DFT results

We ran PBEsol+U on K2NiBr5 (space group I4mm) and found that its max. atomic spin moment m_s is 1.210 Bohr magnetons. We ran GGA-PBEsol on the (001) face of γ-MnO₂ (space group C2/m) (15.0 Å film) (remark: not the ground state) and found that its max. atomic spin moment m_s is 2.588 Bohr magnetons. We ran HSE12 on the (001) face of pyroxene SrCoGe₂O₆ (7.9 Å film) (remark: doubtful: the result may have an error that comes from the set-up or the analysis) and found that its max. atomic spin moment m_s is 2.714 Bohr magnetons. We ran GAM on the (001) face of Y₆CoBr₁₀ (space group P-1) (8.4 Å film) and found that its max. atomic spin moment m_s is 0.292 Bohr magnetons. We ran r²SCAN on a neutral interstitial H atom in Bi₂WO₆ (space group P4₂/mnm) (36-atom cell) (remark: doubtful) and found that its max. atomic spin moment m_s is 0.744 Bohr magnetons. When the (110) face of K₂OsBr₆ (space group C2/m) (5.9 Å film) is calculated with r²SCAN, the max. atomic spin moment m_s is 1.415 Bohr magnetons. When Ba2OsInO6 (space group Fm-3m) is calculated with r²SCAN+rVV10 (remark: not the ground state), the max. atomic spin moment m_s is 1.593 Bohr magnetons. When ZnReF₆ (space group R-3) is calculated with GGA-PBEsol, the max. atomic spin moment m_s is 1.709 Bohr magnetons. Measurements on Ni2Mo3O8 (P63mc) find an ordered moment of 1.47 μB (hexagonal, polar honeycomb M2Mo3O8 type, single crystal, for Ni, 2 K, single-crystal neutron diffraction). We ran TASK on Ni₂Mo₃O₈ (space group P6₃mc) and found that its max. atomic spin moment m_s is 1.693 Bohr magnetons. We ran rMS-RPBEl on the (010) face of GdO₂ (space group C2/m) (7.8 Å film) and found that its max. atomic spin moment m_s is 6.807 Bohr magnetons. We ran GGA-PBEsol on HfPt4Ni3 (space group C2/m) and found that its max. atomic spin moment m_s is 0.413 Bohr magnetons. We ran PBEsol+U on the (110) surface of Sc2CrF8 (space group C2/m) (15.3 Å film) and found that its max. atomic spin moment m_s is 3.740 Bohr magnetons. When Zr incorporated on the vanadium sublattice in Cu₃V₂O₈ (space group P-1) (1 in 4) is calculated with r²SCAN, the max. atomic spin moment m_s is 0.687 Bohr magnetons. We ran r²SCAN on CuMoO₄ (space group Cmcm) and found that its max. atomic spin moment m_s is 0.709 Bohr magnetons. When CeCuOTe (space group P4/nmm) is calculated with GGA-PBEsol, the max. atomic spin moment m_s is 0.897 Bohr magnetons. We ran r²SCAN on Na incorporated on the Zn sublattice in rock-salt ZnO (1 in 27) and found that its max. atomic spin moment m_s is 0.042 Bohr magnetons. When MgSc₂MoO₆ (space group R3) is calculated with BEEF-vdW, the max. atomic spin moment m_s is 1.577 Bohr magnetons. We ran HISS on Mn2TiSe4 (space group Cm) and found that its max. atomic spin moment m_s is 4.603 Bohr magnetons. We ran GGA-PBEsol on the (100) surface of GdZnAsO (space group P4/nmm) (5.9 Å film) and found that its max. atomic spin moment m_s is 6.831 Bohr magnetons. When Ba2FeTaO6 (space group P4/mmm) is calculated with HSEsol (remark: not the ground state), the max. atomic spin moment m_s is 4.168 Bohr magnetons. When beta-RbCrCl₃ (space group C2/m) is calculated with r²SCAN (remark: not the ground state), the max. atomic spin moment m_s is 3.585 Bohr magnetons. We ran PBEsol+U on BaOsCoO₆ (space group P312) and found that its max. atomic spin moment m_s is 2.777 Bohr magnetons. We ran HSE on Br substituting for O (site 2 of 5) in Li4MoO5 (space group P-1) (1 in 20) (remark: doubtful: differences from other cells or methods may come from unequal k-meshes, smearings or other settings) and found that its max. atomic spin moment m_s is 0.551 Bohr magnetons. When the (110) face of Mg₄CuO₅ (space group I4/mmm) (4.2 Å film) is calculated with r²SCAN, the max. atomic spin moment m_s is 0.660 Bohr magnetons.